Computed values

* hexagonal ScAl2B6 (No. 191): optB86b-vdW volume 9 Å³ per atom
* tetragonal ScTiZr6Cu4 (No. 107), biaxially strained by +2.4% in the (001) plane: HSEsol volume 19 Å³ per atom
* cubic LiAlGe (No. 216): revTPSS volume 18 Å³ per atom; vs lab value: volume = 17.81 Å³/atom (293 K, diffraction)
* triclinic C5H3ClN2O2 (No. 1), pressurized to 2 GPa: SevenNet-0+D3(BJ) (machine-learned potential) volume 10 Å³ per atom; vs lab value: C5H3ClN2O2 (P1) at ambient pressure: volume = 11.50 Å³/atom (100 K, diffraction)
* cubic Ba4Ag (No. 221): r2SCAN+D3(BJ)-ATM volume 58 Å³ per atom
* Hf2WSe2Te4 (P3m1): r2SCAN+rVV10 volume 27 Å³ per atom
* trigonal ordered Al0.5Ga0.5N (No. 156), SL with (m, n) = (3, 3): AM05 volume 11 Å³ per atom
* orthorhombic Ga3Al2P3Sb2 (No. 44): HSE06 volume 24 Å³ per atom
* tetragonal Hf3Cu (No. 123): LDA volume 18 Å³ per atom
* triclinic BeZnGe2P2As2 (No. 1): LDA volume 19 Å³ per atom
* trigonal HfZrPtSe6 (No. 156), biaxially strained by +1% in the (0001) plane: optPBE-vdW volume 26 Å³ per atom
* tetragonal Zr2Sb (No. 129): HSE06 volume 22 Å³ per atom